Simulation summary

compound  space group  case  measured  method  volume [Å³ per atom]
GeSi₂O₆  C2, No. 5  -  -  PET-OMat-S (machine-learned potential)  14
NaC (disodium acetylide)  I4₁/acd, No. 142  biaxially strained by +1.5% in the (001) plane  unstrained NaC (I41/acd): volume = 18.29 Å³/atom (diffraction)  PET-OMAD-S (machine-learned potential)  18
GeSi₂N₄  Pm, No. 6  ε_[010] = +1%, uniaxial  -  LDA  11
GaBAs₂  R3m, No. 160  -  -  PET-MAD-S 1.6 (machine-learned potential)  18
AlIn₂N₂Sb  P3m1, No. 156  -  -  PBEsol  18
cubic strontium zirconium trioxide  -  -  SrZrO3 (Pnma): volume = 13.79 Å³/atom (diffraction)  PET-OMAD-S (machine-learned potential)  14
LaFeO₃ (lanthanum iron oxide)  R3m, No. 160  -  LaFeO3 (Pnma): volume = 12.10 Å³/atom (50 K, diffraction)  PET-OMat-S (machine-learned potential)  13
Ni₅PtFeMn  P4/mmm, No. 123  biaxially strained by -3% in the (100) plane  -  PET-OMat-S (machine-learned potential)  11